DFT results

PET-MAD-S 1.6 (machine-learned potential) run on RaPdF6 [R-3m] (remark: without LO-TO splitting) finished: highest phonon wavenumber at q = 0 (without LO–TO splitting) = 508 cm^-1
rVV10 run on α-KrF2 [I4/mmm], at 6 GPa (remark: without LO-TO splitting) finished: highest phonon wavenumber at q = 0 (without LO–TO splitting) = 477 cm^-1
GGA-PBEsol run on InBNP [R3m] (remark: without LO-TO splitting) finished: highest phonon wavenumber at q = 0 (without LO–TO splitting) = 953 cm^-1
DFT-LDA run on γ-TiAl [P4/mmm], ε_[001] = -1%, uniaxial (remark: without LO-TO splitting) finished: highest phonon wavenumber at q = 0 (without LO–TO splitting) = 322 cm^-1
Stillinger-Weber (force field) run on ZnCd3SSe2Te [Cm], +1% uniaxial strain along [010] (remark: without LO-TO splitting) finished: highest phonon wavenumber at q = 0 (without LO–TO splitting) = 402 cm^-1
GGA-PBEsol run on ordered Rb0.25K0.5Na0.25I [P2/m] (remark: without LO-TO splitting) finished: highest phonon wavenumber at q = 0 (without LO–TO splitting) = 131 cm^-1
HISS run on CuAgZnGeS4 [I-4], strained +3.38% in shear between [110] and [001] (remark: without LO-TO splitting) finished: highest phonon wavenumber at q = 0 (without LO–TO splitting) = 400 cm^-1
r²SCAN run on B2 CoSi (remark: without LO-TO splitting) finished: highest phonon wavenumber at q = 0 (without LO–TO splitting) = 291 cm^-1 [observed: CoSi (P213): highest zone-centre phonon 420 cm⁻¹ (single crystal, infrared reflectivity)]
HSE run on W3Cr [Cmmm] (remark: without LO-TO splitting) finished: highest phonon wavenumber at q = 0 (without LO–TO splitting) = 306 cm^-1
MACE-MPA-0 (machine-learned potential) run on ordered Mg2In0.5Ga0.5NbN4 [Pm] (remark: without LO-TO splitting) finished: highest phonon wavenumber at q = 0 (without LO–TO splitting) = 723 cm^-1
r²SCAN run on KIn2 [Imma] (remark: without LO-TO splitting) finished: highest phonon wavenumber at q = 0 (without LO–TO splitting) = 131 cm^-1
r²SCAN run on SrPd2In [P6_3/mmc], ε_[11-20] = +1%, uniaxial (remark: without LO-TO splitting) finished: highest phonon wavenumber at q = 0 (without LO–TO splitting) = 184 cm^-1